Calculated properties

ordered In0.5Ga0.5P (P3m1, #156), +3.6% [0001] uniaxial strain, lateral dimensions fixed; HSE06@PBE; calculated band gap 1.15 eV; vs measured: unstrained In0.5Ga0.5P (alloy, F-43m): band gap = 1.9 eV (295 K)
NaAsCO (R3m, #160); PBE0@PBE; calculated band gap 4.30 eV
alpha-titanium, at 15 GPa; GGA-PBEsol; calculated band gap 0.00 eV; vs measured: Ti (P63/mmc) at ambient pressure: band gap = 0 eV (a metal, no gap)
zinc-blende ZnS (F-43m, #216); B3LYP; calculated band gap 3.61 eV; vs measured: band gap = 3.7 eV (sphalerite, 0 K)